First-principles data

| Formula | Symmetry | System | Functional | Result | experiment |
|---|---|---|---|---|---|
| orthorhombic tridymite (SiO2) | C222_1 | -0.8% axial strain in the [100] direction | non-SCC DFTB (tight binding) | volume 13.8 Å³ per atom | unstrained SiO2 (C2221): volume 15.08 Å³/atom (diffraction) |
| Mn2ScSi2 | I4/mmm | - | mBEEF | net magnetization 0.89 Bohr magnetons per atom | - |